With r2SCAN, we obtain for cubic CoMgNaH6 [No. 216] a cell volume per atom of 9.2 Å^3/atom.

With r2SCAN, we obtain for monoclinic MgCs4IBr5 [No. 9] a ΔHf of -1.91 eV atom⁻¹.

With PBE0, we obtain for LiF a magnetic moment of 0.00 μB per atom.

With r2SCAN, we obtain for rhombohedral OsCrSr2O6 [No. 148] a ΔHf of -2.43 eV atom⁻¹.

Calculations on orthorhombic In2LaI5 [No. 38] with r2SCAN+rVV10 yield a minimum CB to CB+1 separation ΔE_min around the CBM of 0.03 eV, a smallest energy separation to the next band among states near the valence band maximum of 0.01 eV, an absolute CBM offset between spin channels of 0.00 eV, an absolute VBM offset between spin channels of 0.00 eV and a mean in-plane effective mass of holes mh* of 0.34 m0.

With r2SCAN+D4, we obtain for trigonal Cd2SeCl2 [No. 164] an electron DOS mass of 0.88 m0, a minimum CB to CB+1 separation ΔE_min around the CBM of 2.91 eV, an electron effective mass in the lightest direction of 0.27 m0, an electron effective mass in the heaviest direction of 1.03 m0, an energy separation to the next conduction band at the CBM of 3.19 eV and a DOS effective mass md* for holes of 4.05 m0.

Calculations on C14 Be2Re with anisotropic Eliashberg theory in PBEsol yield an anisotropic Eliashberg Tc of 0.9 K.

Calculations on AgO [F-43m] with r2SCAN yield a transport spin polarization (negative if minority spins dominate) of -85 %, a minimum plasma frequency over all directions of 4.15 eV, a maximum plasma frequency over all directions of 4.15 eV, a bulk resistivity times mean free path, ρ0λ of 10.5 10⁻¹⁶ Ω m², a best-axis resistivity scaling figure of merit ρ0 × λ of 10.5 10⁻¹⁶ Ω m² and a ρλ figure of merit along the least favorable axis of 10.5 10⁻¹⁶ Ω m².

Calculations on hexagonal GaCuLa [No. 187] with r2SCAN yield a density of 6.81 g cm⁻³, a ΔE vs. competing phases of 20 meV atom⁻¹ and a D(EF) of 0.64 per eV per atom.

With r2SCAN, we obtain for LuBe5 [P6/mmm] a 300 K resistivity of 8-nm-wide square nanowires calculated with the r²SCAN functional of 17.2 μΩ·cm.

With r2SCAN, we obtain for cubic AlCuNi2 [No. 225] a transport spin polarization (negative if minority spins dominate) of 32 %, a minimum plasma frequency over all directions of 6.38 eV, a maximum plasma frequency over all directions of 6.38 eV, an average ρλ product of 8.0 10⁻¹⁶ Ω m², a best-axis resistivity scaling figure of merit ρ0 × λ of 8.0 10⁻¹⁶ Ω m² and a ρλ figure of merit along the least favorable axis of 8.0 10⁻¹⁶ Ω m².

Calculations on PrRhAl4Si2 [P4/mmm] with r2SCAN+rVV10 (remark: 4f moments left out) yield a magnetic moment of 0.00 μB per atom.

With r2SCAN, we obtain for triclinic AgPr3O6 [No. 2] an ε(0) of 19.2.

Calculations on trigonal In3AsTe2Br2 [No. 156] with r2SCAN+rVV10, averaged at 300 K yield a ⟨mh*⟩ of 0.91 m0.

Calculations on rock-salt TlCl with DD-r2SCANH with spin-orbit coupling yield a calculated band-gap energy of 3.57 eV. As measured, TlCl (Pm-3m) has a band gap of 3.2 eV (single crystal, luminescence excitation spectra).

Calculations on GaGeS [R-3m] with HSE06+D3 yield a cell volume per atom of 21.6 Å^3/atom.